Calculated properties

r2SCAN meta-GGA gives a (11-20)-oriented surface of rubidium hexafluoroantimonate (RbSbF6) in R-3, no. 148 (7.7 Å thick layer) a ⟨dNN⟩ of 2.008 Å, a geometric slab thickness excluding atomic radii of 6.663 Å and a shortest interatomic distance d_min of 1.881 Å.
Experiment gives the (110) surface of GaAs (F-43m) an ionisation energy of 5.5 eV (zinc blende, single crystal, (110) face, cleaved in UHV). r2SCAN meta-GGA predicts that cubic gallium monoarsenide (110) (4.0 Å thick layer) has an ionisation energy of 5.5 eV.
DFT-LDA predicts that a thin film exposing the (001) face of nickel monoboride (NiB) (≈9 Å thick, B → C substitution at the outermost B sites) has an electronic DOS in a window of about ±0.2 eV centered on the Fermi energy of 0.516 states/eV per atom.
Experiment gives AlAs (F-43m) an ionisation energy of 6 eV. GGA-PBEsol predicts that the (11-20) surface of wurtzite AlAs in P63mc (12.0 Å film) has an ionisation energy of 5.4 eV.
PBE+D3(BJ) gives a sheet of Bi2Sb4Se2Te7 in Cm (1 layer) (remark: doubtful) an electron affinity of 4.5 eV.
In experiments on SnS2 (P-3m1), the formation enthalpy is -153.6 kJ/mol (298 K). revPBE+D3(BJ) gives 2H-stannic sulfide in P-3m1, no. 164 a formation enthalpy of -0.6 eV/atom.
Experiment gives Al0.5In0.5P (alloy, F-43m) a smallest direct gap of 2.69 eV (film, 5 K). DFT-LDA gives InAlP2 (100) in P-4m2, no. 115 (14.0 Å thick layer) a theoretical Eg^dir of 1.386 eV.
GGA-PBEsol gives PtCdPb (110) in F-43m, no. 216 (4.6 Å thick layer) a ⟨dNN⟩ of 2.712 Å, a geometric slab thickness excluding atomic radii of 2.517 Å and a shortest interatomic distance d_min of 2.691 Å.
r2SCAN meta-GGA gives a neutral Al-on-In antisite defect (Al_In) in InAl3C3 in P-6m2, no. 187 (periodic cell with 28 atoms) a mean outward displacement of first-shell atoms from the defect site of -0.211 Å and a maximum change in position of a host atom of 0.211 Å.
r2SCAN meta-GGA gives hafnium titanate (HfTiO4) in C2/m, no. 12 a theoretical Eg^dir of 3.418 eV.
PET-MAD-S 1.6 (machine-learned potential) predicts that Tl2SnF6 in P-3m1 has an atomic volume of 17 Å³ per atom.
GGA-PBEsol gives PtPd3Ge2Si2 in Pm an a of 5.620 Å, a lattice parameter b of 3.561 Å, a lattice constant c of 6.110 Å, a D_calc of 9.721 g cm⁻³, a ⟨dNN⟩ of 2.450 Å and a β (conventional cell) of 90.23 °.